First-principles data

| crystal | symmetry | method | result | experiment |
|---|---|---|---|---|
| BaW2O12P2 | P2_1/c, No. 14 | HSE06 | calculated least direct gap 5.39 eV; calculated band gap with spin-orbit coupling 5.28 eV; calculated least direct gap with spin-orbit coupling 5.33 eV | - |
| ULa6S12 | R-3, No. 148 | r²SCAN+rVV10 | calculated least direct gap 0.94 eV; calculated band gap with spin-orbit coupling 0.78 eV | - |
| SnTe | Pnma | GW (G0W0@HSE06) | calculated least direct gap 1.06 eV; quasiparticle weight at valence top 0.78; quasiparticle weight at conduction bottom 0.79; calculated band gap with spin-orbit coupling 0.56 eV; calculated least direct gap with spin-orbit coupling 0.95 eV | SnTe (Fm-3m): band gap = 0.3 eV (0 K); SnTe (rock salt): band gap = 0.18 eV (300 K, direct) |
| BrCl | Cmcm | HSE06 | calculated least direct gap 3.07 eV; calculated band gap with spin-orbit coupling 2.95 eV | - |
| Sn3BF9 | P2_1/c, No. 14 | HSE06 | calculated least direct gap 5.44 eV; calculated band gap with spin-orbit coupling 5.37 eV; calculated least direct gap with spin-orbit coupling 5.41 eV | - |
| ZnTe | P-3m1 | HSE06 | calculated least direct gap 1.75 eV; calculated band gap with spin-orbit coupling 1.43 eV; calculated least direct gap with spin-orbit coupling 1.43 eV | ZnTe (F-43m): band gap = 2.3 eV (bulk), band gap = 2.39 eV (2 K) |
| ZrCu2Rb2Te4 | C222, No. 21 | r²SCAN+rVV10 | calculated least direct gap 1.62 eV; calculated band gap with spin-orbit coupling 1.40 eV | - |
| ScYNa2S4 | P2/m, No. 10 | HSE06 | calculated least direct gap 2.95 eV; calculated band gap with spin-orbit coupling 2.90 eV | - |